PtHfSi [Pnma] by HSEsol => calculated bandgap energy 0.0 eV
ZnSnS2 [P4mm] by rev-vdW-DF2 => calculated bandgap energy 0.0 eV
AlAgK₂Cl₆ [Fm3̄m], (001) in-plane biaxial strain of -0.8% by HSE06 => calculated bandgap energy 3.6 eV
VTiO₃ [R3c], (112̄0) in-plane biaxial strain of -2.4% by PBE => calculated bandgap energy 0.0 eV
Hg₂K [Imma], -2.4% [100] uniaxial strain by PBE => calculated bandgap energy 0.0 eV [experiment: unstrained Hg2K (Imma): band gap 0 eV (a metal, no gap)]
chalcopyrite MgSiN₂ [I4̄2d], at 2.5 GPa by HSE06@PBE => calculated bandgap energy 4.8 eV [experiment: MgSiN2 (wurtzite-type superstructure, orthorhombic, Pna21) at ambient pressure: band gap 5.6 eV (powder, X-ray absorption and emission spectroscopy)]
ZrSiC2 [P3m1], P3m1 order with 12% unlike pairs by HSE06@PBE => calculated bandgap energy 1.4 eV
GaAuSSe [R3m], in the AuSbSSe lattice by optB88-vdW => calculated bandgap energy 0.0 eV
BiSrNO₂ [I4/mcm], at 2.5 GPa by AM05 => calculated bandgap energy 0.0 eV
SrCaZr2O6 [Imm2] by PBE0@PBE => calculated bandgap energy 6.4 eV
K2NiF4-type HfSr₂O₄ by PBEsol => calculated bandgap energy 3.7 eV
Tl₃GeF₇ [P4/mbm] by PBE0@PBE => calculated bandgap energy 5.5 eV
BiTaK₂O₆ [Fm3̄m], in the K₂TaNbO₆ lattice by GW (G0W0 from PBE) => calculated bandgap energy 2.8 eV
Ta3NbC4 [C2/m], +2% biaxial strain in the (001) plane by PBEsol => calculated bandgap energy 0.0 eV
FePd₂Co [Cm] by PBE => calculated bandgap energy 0.0 eV
WSe₂, nanosheet, in the WS₂ lattice by HSE06 => calculated bandgap energy 2.0 eV
Tl₃SbTe₃ [R3m] by PBEsol0 => calculated bandgap energy 1.5 eV
Ruddlesden-Popper Sr2SnO4 [I4/mmm], -1.5% biaxial strain in the (001) plane by HSE06@PBE => calculated bandgap energy 4.3 eV [experiment: unstrained Sr2SnO4 (Cmce): optical gap 4.6 eV (roughly, at an unstated temperature, by optical absorption)]
TiSi₃O₈ [P4̄m2] by PBEsol+D3(BJ)-ATM => calculated bandgap energy 4.2 eV
GdSeS [P4/nmm], sheared by +2.25% between the [100] and [001] axes by PBE => calculated bandgap energy 0.0 eV
HfO₂ [P3₁21] by PBEsol => calculated bandgap energy 4.5 eV [experiment: HfO2 (phase not stated): band gap 5.78 eV]
MoWNb [P3m1] by PW91 => calculated bandgap energy 0.0 eV
ordered AlTe₀.₅Se₀.₅ [R3m] by PBE+D3(BJ) => calculated bandgap energy 0.8 eV
NbRb₃Se₄ [I4̄2m] by HSE06@PBE => calculated bandgap energy 3.1 eV
SnHfO4 [Cmmm], on the lattice of SnGeO4 by GW (G0W0 from PBE) => calculated bandgap energy 4.8 eV
SiC [P3m1], -2.4% biaxial strain in the (10-10) plane by GLLB-SC => calculated bandgap energy 2.7 eV [experiment: unstrained SiC (hexagonal, c = 1.5117 nm, P63mc): band gap 2.86 eV (300 K)]
WMoSb2 [P-6m2] by PBEsol => calculated bandgap energy 0.0 eV
Sb2Te3, sheet, +3% biaxial strain in its plane by HSE03 => calculated bandgap energy 0.7 eV
La₃Si₇ [Cmmm], in the La₃Ge₇ lattice by PBE+D3(BJ) => calculated bandgap energy 0.0 eV
HfSiO₄ [F4̄3m] by mBJ => calculated bandgap energy 7.9 eV [experiment: HfSiO4 (amorphous): band gap 6.0 eV]
Y3Al2InN6 [P31m] by LDA => calculated bandgap energy 1.2 eV
AlGaO₃ [R3], in the InAlO₃ lattice by PBEsol => calculated bandgap energy 2.5 eV [experiment: AlGaO3 (alloy, R-3c): band gap 6.45 eV (film, XPS energy-loss onset)]